DFT results

Calculations on HfSiF8 [Pnma] with r²SCAN+rVV10 yield a calculated least direct gap of 6.01 eV. With r2SCAN, we obtain for tetragonal Cu₃SiO₅ [I-42m] a calculated least direct gap of 1.06 eV. Calculations on hexagonal Cu₂WO₆ [P6₃/mcm] with r2SCAN yield a calculated least direct gap of 0.39 eV. With r²SCANh, we obtain for monoclinic Cu₃RuO₄ [C2/m] a calculated least direct gap of 1.16 eV and a density of 6.27 g/cm³. With r²SCAN+rVV10, we obtain for monoclinic AuInMoS₄ [P2₁] a calculated least direct gap of 1.50 eV. Calculations on trigonal CaSn₂Se₄F₂ [P-3m1] with r2SCAN yield a calculated least direct gap of 1.40 eV. With r²SCAN+rVV10, we obtain for Bi2SnO4 [P1] a calculated least direct gap of 0.86 eV. Calculations on Y2MgO4 [P-3m1] with r2SCAN yield a calculated least direct gap of 4.62 eV. Calculations on monoclinic CuTe₂F [P2₁/c] with HSE06 yield a calculated least direct gap of 0.50 eV and a calculated band gap with spin-orbit coupling of 0.50 eV. Calculations on ZrV2O5 [P21/c] with HSE06 yield a calculated least direct gap of 2.34 eV and a density of 5.30 g/cm³. With HSE06, we obtain for TlPb2SbO4 [Pmn21] a calculated least direct gap of 3.19 eV. Calculations on TlLaTe2 [Fm-3m] with HSE06 yield a calculated least direct gap of 1.40 eV. With HSE06, we obtain for beta-quartz SiO₂ a calculated least direct gap of 7.70 eV, a density of 2.43 g/cm³ and an energy above competing phases of 12 meV/atom. When it is measured, the density is 2.533 g/cm³ (β-quartz). When SiO2 (P42/mnm) is measured, the optical gap is 8.75 eV (single crystal, 290 K, optical absorption threshold). With r²SCANh, we obtain for Hf3MoN6 [Ia-3] a calculated least direct gap of 1.50 eV, a calculated band gap with spin-orbit coupling of 1.37 eV, a density of 9.81 g/cm³ and an energy above competing phases of 102 meV/atom. Calculations on monoclinic Ag₃CuTeS [P2₁] with HSE06+D3 yield a calculated least direct gap of 1.05 eV, a calculated band gap with spin-orbit coupling of 0.79 eV, a density of 8.01 g/cm³ and an energy above competing phases of 45 meV/atom. Calculations on trigonal ScGa₂N₃ [P3m1] (without spin polarization) with r2SCAN yield a calculated least direct gap of 2.27 eV.